DFT results

barium magnesium phosphide (BaMg2P2) in I4/mmm
functional: r2SCAN meta-GGA
atomic volume: 24.1 Å3/atom

C8N4S8 in P-1
functional: r2SCAN+D4
lattice energy (E_latt): 150.5 kJ/mol

thallium mercury iodide (Tl2HgI4) in P21
functional: r2SCAN+rVV10
total magnetic moment per atom: 0.00 μ_B/atom

Y-Pt-Pb compound YPt2Pb in P63/mmc, compare: mixture
functional: DFT (PBEsol)
GGA-PBEsol atomic volume: 20.56 Å3/atom
PBEsol formation energy: -0.767 eV/atom

Rb2Ag2GeSe4 in Ibam
functional: r2SCAN+rVV10
theoretical E_g^dir: 1.56 eV

KCuCl2F in I4/mcm
functional: r2SCAN meta-GGA
mass density: 3.17 g/cm3
signed distance to the hull of all other phases (positive above): 21 meV atom⁻¹
E_coh: 3.33 eV/atom

CrRe3B2 in Pmc21
functional: r2SCAN meta-GGA
atomic volume: 11.0 Å3/atom

barium copper fluoride (BaCuF4) in Cmc21
functional: DFT (PBE)
atomic volume: 15.2 Å3/atom
measured: volume 14.46 Å³/atom (diffraction)

potassium gallium telluride (K2Ga3Te4) in C2/m
functional: r2SCAN+rVV10
mass density: 4.38 g/cm3
signed distance to the hull of all other phases (positive above): 24 meV atom⁻¹
E_coh: 3.05 eV/atom

lithium nickel nitride (Li7NiN2) in P3m1
functional: r2SCAN meta-GGA
formation enthalpy: -0.22 eV/atom

Mn-Zn-Bi compound Mn3ZnBi4 in P63/mmc
functional: r2SCAN+rVV10
atomic volume: 23.4 Å3/atom

CaCo2B2 in I4/mmm
functional: linear response in LDA
max. Stoner factor: 0.61

antiperovskite Y3AlC
functional: r2SCAN meta-GGA
total magnetic moment per atom: 0.00 μ_B/atom

chalcopyrite AgAlS2 in I-42d
functional: DFT (PBE)
theoretical E_g^dir: 1.87 eV
measured: band gap 3.19 eV (the energy of the direct band-edge exciton, at 300 K, by thermoreflectance spectroscopy, on a single crystal)

strontium magnesium antimonide (SrMg2Sb2) in P-3m1
functional: DFT (PBE)
formation enthalpy: -0.77 eV/atom

manganese technetium oxide (MnTcO3) in Pnma
functional: r2SCAN+U
mass density: 6.21 g/cm3
signed distance to the hull of all other phases (positive above): 11 meV atom⁻¹

Sr2CoTeO6 in P21/c
functional: r2SCAN+rVV10
total magnetic moment per atom: 0.00 μ_B/atom

Cr5Si3 in I4/mcm
functional: DFT (PBE)
total magnetic moment per atom: 0.00 μ_B/atom

iron oxide (Fe2O) in Pn-3m
functional: DFT (PBE)
formation enthalpy: -0.35 eV/atom

sodium iron scandium oxide (Na2FeScO4) in P2/m
functional: r2SCAN+U
formation enthalpy: -2.48 eV/atom

CoICl in Cc
functional: r2SCAN+U
atomic volume: 34.0 Å3/atom

beta1-NiZn
functional: DFT (PBE)
formation enthalpy: -0.25 eV/atom

Ta-Ni-Ga compound TaNiGa in Cmcm
functional: r2SCAN+rVV10
remark: the magnetic order is undecided
maximum on-site magnetic moment: 0.44 Bohr magnetons
magnetic polarization J: 0.24 T
magnitude of the spin polarization at the Fermi level: 28 %
energy of the lowest non-ferromagnetic order relative to the ferromagnetic state: 4 meV per magnetic atom

tantalum vanadium gallium carbide (Ta3V2Ga3C) in P63/mcm
functional: DFT (PBE)
mass density: 11.17 g/cm3
signed distance to the hull of all other phases (positive above): -42 meV atom⁻¹
E_coh: 6.09 eV/atom
Fermi-level density of states: 0.28 per eV per atom

rubidium gold bromide (RbAuBr6) in F-43m
functional: r2SCAN+rVV10
mass density: 4.69 g/cm3
signed distance to the hull of all other phases (positive above): 140 meV atom⁻¹
E_coh: 2.17 eV/atom

Lu2TeO6 (lutetium tellurate) in P321
functional: r2SCAN meta-GGA
optical dielectric constant calculated with r2SCAN: 3.70

barium manganese oxide (BaMnO2) in P4/mmm
functional: r2SCAN+rVV10
mass density: 6.18 g/cm3
signed distance to the hull of all other phases (positive above): 56 meV atom⁻¹
E_coh: 5.27 eV/atom
Fermi-level density of states: 0.17 per eV per atom

TlBi2O4I in P4/mmm
functional: optB86b-vdW
atomic volume: 18.6 Å3/atom

HfSnS3 in Pnma
functional: r2SCAN+rVV10
theoretical E_g^dir: 1.26 eV

CsNaCoO3 in P21
functional: r2SCAN+rVV10
formation enthalpy: -1.49 eV/atom

Hg3(AsO4)Br in P213
functional: r2SCAN meta-GGA
formation enthalpy: -0.82 eV/atom

SrLaVO4 in I4mm
functional: r2SCAN+U
atomic volume: 13.5 Å3/atom